{"compound": "B2NAs", "space_group": "P-4m2", "method": "PET-OMat-S (machine-learned potential)", "V/N [Å3/atom]": 9.7}
{"compound": "cubic Ge1 Pb1", "space_group": "F-43m", "method": "LDA", "V/N [Å3/atom]": 29.3}
{"compound": "trigonal B1 Mo1 Si1 W1", "space_group": "P3m1", "method": "r²SCAN", "V/N [Å3/atom]": 13.0}
{"compound": "zinc-blende GaAs", "system": "+1.5% equibiaxial strain in (001)", "observed": "unstrained GaAs (F-43m): volume = 22.59 Å³/atom (diffraction)", "method": "GGA-PBE", "V/N [Å3/atom]": 24.1}
{"compound": "LiRhO2", "space_group": "R-3m", "method": "MACE-MPA-0 (machine-learned potential)", "V/N [Å3/atom]": 12.4}
{"compound": "trigonal Ag1 Ni1 Sn2", "space_group": "P-3m1", "method": "GGA-PBEsol", "V/N [Å3/atom]": 19.3}
{"compound": "MoWC2", "space_group": "P-3m1", "method": "PET-OMAD-S (machine-learned potential)", "V/N [Å3/atom]": 10.3}
{"compound": "Nb2ZrC", "space_group": "P63/mmc", "method": "GGA-PBEsol", "V/N [Å3/atom]": 16.0}
{"compound": "cubic Ba", "space_group": "Im-3m", "system": "pressurized to 4.5 GPa", "observed": "Ba (Im-3m) at ambient pressure: volume = 63.44 Å³/atom (300 K, diffraction)", "method": "revTPSS", "V/N [Å3/atom]": 43.4}
{"compound": "2H-Si", "observed": "Si (Fd-3m): volume = 20.02 Å³/atom (298 K, diffraction)", "method": "LDA", "V/N [Å3/atom]": 19.7}
{"compound": "hexagonal N3 Ta2 Ti1", "space_group": "P-6m2", "method": "GGA-PBE", "V/N [Å3/atom]": 10.6}
{"compound": "face-centered cubic Zr", "observed": "Zr (Im-3m): volume = 23.72 Å³/atom (diffraction)", "method": "PET-OMAD-S (machine-learned potential)", "V/N [Å3/atom]": 22.2}
{"compound": "L11 PtCu", "system": "+3% equibiaxial strain in (0001)", "method": "GGA-PBE", "V/N [Å3/atom]": 14.5}
{"compound": "zinc-blende GaSb", "method": "RPBE+SOC", "V/N [Å3/atom]": 31.1}
{"compound": "hexagonal Au1 Ge1 La1", "space_group": "P6_3mc", "system": "pressurized to 2 GPa", "observed": "Au1 Ge1 La1 (P63mc) at ambient pressure: volume = 23.45 Å³/atom (diffraction)", "method": "r²SCAN", "V/N [Å3/atom]": 23.4}
{"compound": "rock-salt MgS", "system": "pressurized to 10 GPa", "observed": "MgS (Fm-3m) at ambient pressure: volume = 17.61 Å³/atom (diffraction)", "method": "revTPSS", "V/N [Å3/atom]": 15.9}
{"compound": "cubic V", "space_group": "Im-3m", "observed": "volume = 13.86 Å³/atom (diffraction)", "method": "GGA-PBE", "V/N [Å3/atom]": 13.5}
{"compound": "cuprite (Cu2O)", "system": "-1% equibiaxial strain in (001)", "observed": "unstrained Cu2O (Pn-3m): volume = 12.97 Å³/atom (diffraction)", "method": "PET-OMAD-S+D3(BJ) (machine-learned potential)", "V/N [Å3/atom]": 12.2}
{"compound": "zinc-blende GaP", "space_group": "F-43m", "observed": "volume = 20.24 Å³/atom (diffraction)", "method": "revTPSS", "V/N [Å3/atom]": 20.3}
{"compound": "cubic Mo1 Ti1", "space_group": "Pm-3m", "method": "GGA-PBEsol", "V/N [Å3/atom]": 15.3}
{"compound": "tetragonal Pt1 S1", "space_group": "P4_2/mmc", "system": "-4.5% equibiaxial strain in (001)", "observed": "unstrained Pt1 S1 (P42/mmc): volume = 18.36 Å³/atom (diffraction)", "method": "GGA-PBE", "V/N [Å3/atom]": 18.1}
{"compound": "C15 LaRh2", "observed": "volume = 18.63 Å³/atom (diffraction)", "method": "PET-OMat-S (machine-learned potential)", "V/N [Å3/atom]": 19.0}
{"compound": "matlockite-type BaFBr", "space_group": "P4/nmm", "observed": "volume = 25.20 Å³/atom (diffraction)", "method": "GGA-PBEsol", "V/N [Å3/atom]": 24.7}
{"compound": "hexagonal Ge1 S1", "space_group": "P-6m2", "observed": "Ge1 S1 (Pnma): volume = 20.48 Å³/atom (diffraction)", "method": "r²SCAN", "V/N [Å3/atom]": 19.8}